Cd₂MnI₅Cl (Cm), uniaxially strained by -3% along [100]
functional: LDA
average volume per atom: 29.6 Å³ per atom

ScPdAgZn (F4̄3m)
functional: r2SCAN
average volume per atom: 16.6 Å³ per atom

WAlO₄ (C2/m), +1% biaxial strain parallel to (010)
functional: PBEsol
average volume per atom: 10.0 Å³ per atom
observed: unstrained WAlO4 (C2/m): volume 9.78 Å³/atom (diffraction)

CsBeAs (C2/m)
functional: r2SCAN
average volume per atom: 29.3 Å³ per atom

Sr2Sc2O5 (P4/mmm)
functional: PBEsol
average volume per atom: 14.2 Å³ per atom

Ge₂S₃ (R3̄), uniaxially strained by +2% along [0001]
functional: r2SCAN+rVV10
average volume per atom: 21.6 Å³ per atom

Rh₃Ge₂ (P3̄m1)
functional: GAM
average volume per atom: 15.3 Å³ per atom

Cd₃SeTe₂ (P3̄m1)
functional: r2SCAN
average volume per atom: 26.4 Å³ per atom

Mg2ZnCdPt2O8 (Imm2)
functional: r2SCAN
average volume per atom: 11.6 Å³ per atom

MnCo₄Ga₃ (R3̄m)
functional: SevenNet-0 (machine-learned potential)
average volume per atom: 11.8 Å³ per atom

NaSrP (F4̄3m)
functional: PBEsol
average volume per atom: 28.3 Å³ per atom

MnPtBr₆ (R3̄)
functional: vdW-DF-cx
average volume per atom: 24.4 Å³ per atom

Zn4SSe3 (P-4m2)
functional: PBEsol
average volume per atom: 21.5 Å³ per atom

ZrTiGe2O8 (Immm)
functional: PBEsol
average volume per atom: 10.5 Å³ per atom

Sb₂Te₃ (P2₁/m)
functional: LDA
average volume per atom: 33.3 Å³ per atom
observed: Sb2Te3 (R-3m): volume 31.97 Å³/atom (302 K, diffraction)

B2CSe (I-42d), at 5 GPa
functional: PET-OMat-S (machine-learned potential)
average volume per atom: 9.7 Å³ per atom